{"compound": "BaMg2P2", "space_group": "I4/mmm", "system": "neutral Ba vacancy, 45-atom cell", "method": "GGA-PBEsol", "theoretical largest gap near E_F [eV]": 0.591, "theoretical gap between the highest occupied and lowest unoccupied levels [eV]": 0.000}
{"compound": "FeRuAl6", "space_group": "#31", "method": "r²SCAN", "remark": "doubtful: two programs disagree under PBEsol", "extinction coefficient at 589 nm": 1.614, "index of refraction at 193 nm": 1.320}
{"compound": "Nb4InC2P", "space_group": "#187", "system": "phosphorus-site chlorine, 1 in 4", "method": "SevenNet-0 (machine-learned potential)", "substitutional energy [eV]": 0.7}
{"compound": "IrPt2", "space_group": "#164", "method": "r²SCAN", "electronic density of states near the Fermi level (within about 0.4 eV) [states/eV per atom]": 1.326}
{"compound": "PdAg15", "space_group": "#187", "system": "neutral silver vacancy (site 1 of 5), 32-atom cell, Ag-rich", "method": "GGA-PBEsol", "remark": "doubtful", "E_form [eV]": 0.8}
{"compound": "MnCoPt2Pd2Ni10", "space_group": "I4/mmm", "method": "GGA-PBEsol", "formation enthalpy [eV per atom]": 0.0}
{"compound": "Sr2Au3Zn4Sn", "space_group": "P-4m2", "system": "neutral Zn vacancy (site 2 of 3), 30-atom cell, from the pure elements", "method": "r²SCAN", "E_form [eV]": 0.8}
{"compound": "Y3GeC", "space_group": "#63", "method": "r2SCAN+SOC", "formation enthalpy [eV per atom]": -0.7}
{"compound": "Rb2AgTaS4", "space_group": "#70", "method": "r²SCAN", "cell volume per atom [Å3/atom]": 30, "measured": "volume 29.64 Å³/atom (diffraction)"}
{"compound": "BaPtGa", "space_group": "#198", "system": "neutral interstitial barium, 24-atom cell", "method": "BEEF-vdW", "electronic density of states near the Fermi level (within about 0.4 eV) [states/eV per atom]": 0.520}
{"compound": "Sr3MnN3", "space_group": "#63", "system": "neutral interstitial nitrogen, 28-atom cell", "method": "GGA-PBEsol", "remark": "doubtful", "theoretical largest gap near E_F [eV]": 0.378}
{"compound": "Sr2CuO3", "space_group": "Immm", "system": "H substituting for O (next to 1 Cu), 1 in 15", "method": "r²SCAN", "unit-cell edge length a [angstrom]": 3.496, "b lattice parameter [angstrom]": 3.960, "lattice parameter c [angstrom]": 12.63, "avg. dopant–NN distance [angstrom]": 1.732, "ΔV/V (per-atom volumes) [%]": 0.734}